Simulation summary

Compound; Symmetry; System; expt.; Functional; Result
CaRuGa2; #123; -; -; optB88-vdW; calculated band gap 0.0 eV
CsZn4BiAs2; #123; +1% uniaxial strain parallel to [001]; -; PBEsol+SOC; density of states within about 0.2 eV of the Fermi level 0.126 states/eV per atom
Lu2GeMoO8; #82; -; -; DFT (PBEsol); bulk modulus 162 GPa
Hg3Zn2Te5; #119; -; -; hybrid DFT (HSE06); calculated band gap 0.7 eV
Ga4TeS3Se2; #8; -; -; DFT (r2SCAN); "hole mass (harmonic mean over directions) 0.528 m_e; highest zone-centre vibration of the computed cell 371.2 cm⁻¹"
BiSbO3; #33; -1.5% uniaxial strain parallel to [100]; -; DFT (r2SCAN); "lattice constant a 5.459 Å; lattice constant b 12.66 Å; lattice constant c 5.098 Å; density 7.138 g/cm³; mean distance to the nearest neighbour 2.016 Å; shortest distance from Sb to its first shell of neighbours 1.957 Å"
CaO2 (calcium peroxide); #33; biaxially strained by -1% in the (001) plane; -; hybrid DFT (HSE06); calculated band gap 5.8 eV
Cu2Sb-type manganese aluminum germanide; -; -; volume = 15.15 Å³/atom (diffraction); DFT (PBEsol); volume 14 Å³ per atom